Computed values

Compound	Symmetry	System	Method	Remark	Result	lab value
tetragonal Mg4RuAu3	P4/mmm	-	BEEF-vdW	-	formation energy from the elements -0.4 eV per atom	-
triclinic Na2HPSe4	P1	using the Cu2HPSe4 cell parameters	HSE06	-	calculated energy gap 2.5 eV	-
tetragonal WPd3Cu2	P4/mmm	(001) plane strained biaxially by -1%	EAM (force field)	-	energy difference ΔE with respect to the unstrained lattice 1.037 meV atom⁻¹; avg. in-plane stress (+ = tension) -1.202 GPa	-
trigonal SnY4S7	P-3m1	under 1.5 GPa	r²SCAN+rVV10	-	volume per atom 24 Å³ per atom	-
tetragonal zircon BiVO4	I41/amd	(001) plane strained biaxially by +2.4%, remaining dimensions unchanged	r²SCAN	-	m_e* 1.48 mₑ	-
CO2	P42/mnm	-	r²SCAN+D3(BJ)	without LO-TO splitting	highest optical phonon frequency at Γ 2371 1/cm	CO2 (alpha-CO2 (cubic), Pa-3): highest zone-centre phonon 2344 cm⁻¹ (film, 65 K, infrared transmission spectroscopy)
Cd7STe6	R3m	+0.5% biaxial strain in the (0001) plane	r²SCAN	-	volume per atom 34 Å³ per atom	-
trigonal BaGe4O9	P321	(11-20) plane strained biaxially by -1.6%	r²SCAN	-	energy difference ΔE with respect to the unstrained lattice 3.857 meV atom⁻¹; avg. in-plane stress (+ = tension) -2.714 GPa	-
tetragonal Pt3In	I4/mmm	uniaxial [110] strain of +0.8%	PBEsol	-	volume per atom 16 Å³ per atom	unstrained Pt3In (Pm-3m): volume 15.86 Å³/atom (diffraction)
trigonal Co6PtGe4	P3m1	-	PET-OMat-S (machine-learned potential)	-	elastic modulus C44 40.02 GPa; ν (Hill average) 0.376; isotropic aggregate V_P 4.708 km/s; polycrystalline transverse sound velocity 2.100 km/s; elastic-constant Debye temperature T_D 297.8 K	-
tetragonal NiO	I4/m	-	r²SCAN+rVV10	-	volume per atom 10 Å³ per atom	NiO (Fm-3m): volume 9.08 Å³/atom (diffraction)
monoclinic SrO4	C2/c	-	r²SCAN	-	calculated energy gap 0.0 eV	-